First-principles data

Crystal  Symmetry  Case  Functional  Remark  Result  observed
trigonal Hg8 Se3 Te5  P3m1, no. 156  -  r²SCAN  -  ρ 7.708 g/cm³; mean nearest-neighbor separation 2.756 angstrom; length of lattice vector a 4.549 angstrom; unit cell dimension c 29.81 angstrom; avg. NN distance at the Hg site (4 neighbors) 2.790 angstrom  -
tetragonal Cu1 Hf5 Mn4  P4/mmm, no. 123  -2.4% uniaxial strain along [110]  r²SCAN  -  magnetic moment per atom 0.23 μB/atom  -
orthorhombic C1 N4 Si2  Aea2, no. 41  -1.5% biaxial strain in the (010) plane  PET-OMat-S (machine-learned potential)  -  strain energy per atom 3.699 meV atom⁻¹; avg. in-plane stress (+ = tension) -2.897 GPa  -
orthorhombic Cd1 Cu2 Ge1 S4  Aem2, no. 39  -  WC  doubtful: it includes the strain energy of another functional's geometry  total-energy difference E − E(ordered I4̄2m) 24.25 meV atom⁻¹  -
monoclinic Cu4 S1 Sb4 Se3 Te4  Pm, no. 6  -2% biaxial strain in the (001) plane  rev-vdW-DF2  -  cell volume per atom 25.0 Å^3/atom  -
tetragonal Ta1 W7  P4/mmm, no. 123  +1% biaxial strain in the (100) plane  DFT-LDA  -  D(E) averaged from about 0.2 eV below to about 0.2 eV above E_F 0.380 states/eV per atom  -
triclinic As2 Bi1 In4  P1, no. 1  -  PET-OMat-S (machine-learned potential)  -  E_f 0.00 eV per atom  -
cubic Cl6 Fr2 K1 Sc1  Fm3̄m, no. 225  -  r²SCAN  -  median optical transition energy E_med 10.57 eV  -
monoclinic N6 Ta5 W3  C2/m, no. 12  -  PET-OMat-S (machine-learned potential)  without LO-TO splitting  ω_max(Γ) 650 cm-1  -
BaCuMnSe3  P21/m  -  vdW-DF  -  D(E) averaged from about 0.4 eV below to about 0.4 eV above E_F 0.374 states/eV per atom; spin polarisation in the vicinity of the Fermi level 86.46 %; largest on-site spin moment 3.874 μ_B  -
CaC4O4  I41/amd  -0.8% uniaxial strain along [100]  GGA-PBEsol  -  effective mass of electrons 2.13 m₀  -
cubic Sr  Im3̄m, no. 229  -  r2SCAN+rVV10  -  cell volume per atom 54.8 Å^3/atom  Sr (Fm-3m): volume 56.32 Å³/atom (diffraction)